{"compound": "ordered In0.125Ga0.625Al0.25P", "space_group": "#82", "method": "GFN1-xTB (tight binding)", "bulk modulus B_0 [GPa]": 71}
{"compound": "Ba2 O6 Sn1 Zr1", "space_group": "#123", "method": "rigid-ion Morse (force field)", "bulk modulus B_0 [GPa]": 166}
{"compound": "Al3 Co1 Ni2", "space_group": "#11", "method": "PET-OMat-S (machine-learned potential)", "bulk modulus B_0 [GPa]": 161}
{"compound": "Ge1 Ni1 Ru1 Si1", "space_group": "#6", "method": "PBE", "bulk modulus B_0 [GPa]": 175}
{"compound": "Ag3 Zn1", "space_group": "#12", "method": "PET-OMat-S (machine-learned potential)", "bulk modulus B_0 [GPa]": 88}
{"compound": "Si-I", "method": "PBE", "bulk modulus B_0 [GPa]": 89, "expt.": "bulk modulus = 99 GPa (experimental reference value)"}
{"compound": "ordered GaSb0.25As0.75", "space_group": "#215", "method": "PET-OMat-S (machine-learned potential)", "bulk modulus B_0 [GPa]": 54}
{"compound": "HgTe", "space_group": "F-43m", "method": "LDA", "bulk modulus B_0 [GPa]": 46, "expt.": "bulk modulus = 42.3 GPa"}